Compound; Symmetry; Case; Functional; Remark; Result; observed
Na2CoNiO3; C2/c; -; PBE+U; -; largest spin moment on one atom 2.610 μB; -
ScGaO3; R32; -; r2SCAN; without LO-TO splitting; top optical phonon 664 cm⁻¹; -
HZO; P21/m; +1% uniaxial deformation along [100]; LDA; doubtful; hole mass (harmonic mean over directions) 1.196 m_e; -
ScGe2SbTe5; P3m1; (0001) biaxial strain, ε = +2%; rev-vdW-DF2; -; volume 29.8 Å³ per atom; -
Ag2CuSn; P3m1; under 8 GPa; r2SCAN; -; "lattice constant a 2.980 Å; lattice constant c 26.27 Å; density 9.812 g/cm³; mean distance to the nearest neighbour 2.695 Å"; -
AlB2-type calcium disilicide; -; -; vdW-DF; -; calculated band gap 0.00 eV; CaSi2 (6-layer polytype, R-3m): band gap 0 eV (metallic, no gap)
face-centered cubic platinum; -; -; PET-OMAD-S (machine-learned potential); -; energy relative to the hcp structure -57.99 meV/atom; -
Nb3WO8; Cmmm; -; r2SCAN; -; volume 11.6 Å³ per atom; -
titanium aluminide; P4/nmm; -0.5% uniaxial deformation along [100]; vdW-DF-cx; -; volume 16.3 Å³ per atom; -
molybdenum disulfide; -; sheet, uniaxially strained in-plane by +1.6%, normal to a shortest lattice vector, remaining dimensions unchanged; non-SCC DFTB+LJ (tight binding); without LO-TO splitting; top optical phonon 720 cm⁻¹; -
Li6NBr3; Fm-3m; at 4 GPa; PBEsol; -; "lattice constant a 8.555 Å; density 3.134 g/cm³; mean distance to the nearest neighbour 2.144 Å; shortest distance from Li to its first shell of neighbours 1.848 Å; longest distance from Li to its first shell of neighbours 1.848 Å; change in volume -10.62 %"; Li6NBr3 (Fm-3m) at ambient pressure: a = 8.895 Å (diffraction)
GeBi2Se2Te2; R-3m; -; SevenNet-l3i5 (machine-learned potential); doubtful: it relaxed to a cell whose proportions differ from the given one's by over 8%; volume 30.0 Å³ per atom; -